Simulation summary

| Formula | Symmetry | System | measured | Theory | Remark | Result |
|---|---|---|---|---|---|---|
| marcasite-type iron diselenide | - | +2.4% [010] uniaxial strain | FeSe2 (Pnnm): a = 4.788, b = 5.778, c = 3.582 Å (198 K, diffraction, on the paper's own axes); unstrained FeSe2 (Pnnm): density = 7.134 g/cm³ (300 K) | DFT-PBE | doubtful | lattice parameter a 4.787 Å; lattice constant b 5.914 Å; unit-cell edge length c 3.588 Å; density 6.990 g cm⁻³; average nearest-neighbor distance 2.380 Å; d_min(Fe–first shell) 2.380 Å |
| Pb3PSb | P2, no. 3 | Pmm2 configuration | - | rSCAN | - | N(E) within ~0.4 eV of EF 0.322 states/eV per atom |
| MgPbO2I2 | Pmm2, no. 25 | - | - | DFT (LDA) | doubtful: it includes the strain energy of another functional's geometry | heat of formation -1.41 eV per atom |
| Cu2As2S3TeSe2 | Cm | - | - | DFT-PBE | - | calculated E_gap 0.00 eV |